Calculations on Ag1 Bi1 P2 Se6 in R3, no. 146 with r2SCAN+rVV10 yield an average volume per atom of 25.7 Å³ per atom. As measured, Ag1 Bi1 P2 Se6 (R-3) has a volume of 25.30 Å³/atom (293 K, diffraction).
With DFT-r2SCAN, we obtain for Co1 Cu1 Mn1 Se4 in Imma, no. 74 an average volume per atom of 18.8 Å³ per atom.